DFT results

Ge3Sn3N8 (Pm) | DFT-PBEsol | effective mass of electrons: 0.16 m₀
ScInS2Se (P2/m) | DFT-PBEsol | volume: 22.5 A^3/atom
La2Lu2Si3 (P-6m2), under 1.5 GPa pressure | LAK | density of electronic states g(E) within roughly 0.2 eV on either side of the Fermi level: 1.006 states/eV per atom
bulk Janus 3R-MoSSe, under uniaxial strain of +3% in the [11-20] direction | PBE+D3(BJ) | lowest zone-center optical phonon frequency (negative if imaginary): 203.3 cm⁻¹
hafnium(IV) oxide (HfO2) (Pca2_1) | PBE0@PBE | calculated smallest direct gap: 7.255 eV; vs expt.: HfO2 (phase not stated): smallest direct gap = 5.9 eV
BiSbSeTe2, sheet | DFT-PBE (remark: doubtful) | CBM depth below vacuum: 4.51 eV
MgCd3Zn4O8 (P3m1), +1% (0001) biaxial strain | DFT-PBEsol | volume: 13.5 A^3/atom
Hf2SnSiO8 (Cmm2) | mBJ | effective mass of electrons: 0.57 m₀
ordered ZnS0.5Te0.5 (P3m1) | GW (G₀W₀@PBE) | calculated smallest direct gap: 1.143 eV
SrNi3Ge2 (P63/mmc) | DFT-PBE | maximum atom-resolved spin moment: 0.000 Bohr magnetons
La2Mn2N3Cl3 (P-6m2) | PET-OMat-S (machine-learned potential) | lowest zone-center optical phonon frequency (negative if imaginary): -132.0 cm⁻¹
Hf2SSe2Te (P3m1) | DFT-PBE | density of electronic states g(E) within roughly 0.2 eV on either side of the Fermi level: 0.198 states/eV per atom
tungstia (WO3) (P4/nmm), +0.75% (001) biaxial strain | PET-OMat-S (machine-learned potential) (remark: doubtful; without LO-TO splitting) | highest optical phonon frequency at Γ: 970 cm⁻¹
B1 yttrium(III) nitride | DFT-PBE | crystallographic density D_x: 5.790 g cm⁻³ | ⟨d_NN⟩: 2.453 Å | lattice parameter a: 4.906 Å | ⟨d_NN⟩ (Y site, 6-fold coordination): 2.453 Å; vs expt.: density = 5.887 g/cm³ (X-ray), a = 4.88 Å (X-ray diffraction)
MnZr2MoB8 (Pmmm) | DFT-PBEsol | density of electronic states g(E) within roughly 0.4 eV on either side of the Fermi level: 0.331 states/eV per atom | spin polarisation near the Fermi level: 17.11 % | maximum atom-resolved spin moment: 2.724 Bohr magnetons
CoNi3Si8 (R-3m), +1% equibiaxial strain in (0001), other strain components zero | GFN1-xTB (tight binding) | strain energy: 2.244 meV atom⁻¹ | mean in-plane stress σ_∥ (positive = tensile): 2.346 GPa